PBE gives monoclinic FeNbTe4 (P2/m) a net spin moment of 0.1 μB/atom. PBE+D3(BJ) predicts that hexagonal W2MoSnS8 (P-6m2) has a N(E) within ~0.4 eV of E_F of 0.079 states/eV per atom. Experimentally, V3Ir (Pm-3n) has a volume of 13.70 Å³/atom (diffraction). PBE predicts that A15 V3Ir has a volume per atom of 14 A^3/atom. rSCAN predicts that RhCuAl4 (I422) has a N(E) within ~0.2 eV of E_F of 0.368 states/eV per atom. PBEsol gives trigonal TaSi3C2Ge2 (P3m1) a calculated band gap of 0.0 eV. LDA predicts that rhombohedral GaP (gallium(III) phosphide) (R-3m) (+1.5% biaxial strain parallel to (0001), zero out-of-plane strain) has an E_strained − E_unstrained of 5.638 meV/atom and a mean biaxial stress (tension positive) of 2.928 GPa. Experimentally, Pb2Au (I4/mcm) has a volume of 25.13 Å³/atom (diffraction). PBEsol predicts that CuAl2-type Pb2Au has a volume per atom of 27 A^3/atom. PBE predicts that hexagonal GeSiO4 (P63) has a volume per atom of 17 A^3/atom. MACE-MPA-0+D3(BJ) (machine-learned potential) predicts that TiF2Br2 (Cmmm) (+0.8% biaxial strain in the (010) plane) has a volume per atom of 26 A^3/atom. revPBE+D3(BJ) predicts that rhombohedral CaMgO2 (calcium magnesium oxide) (R-3m) (remark: doubtful: it includes the strain energy of another functional's geometry) has an energy relative to the ordered P4/mmm structure of -72.54 meV/atom. PBEsol predicts that orthorhombic TiTaSi4 (F222) (+2% (010) biaxial strain) has a N(E) within ~0.2 eV of E_F of 0.278 states/eV per atom, an E_strained − E_unstrained of 16.27 meV/atom and a mean biaxial stress (tension positive) of 9.047 GPa. Experimentally, Cs2NaYCl6 (Fm-3m) has a volume of 30.97 Å³/atom (diffraction). PBEsol gives Cs2NaYCl6 (Fm-3m) a volume per atom of 30 A^3/atom.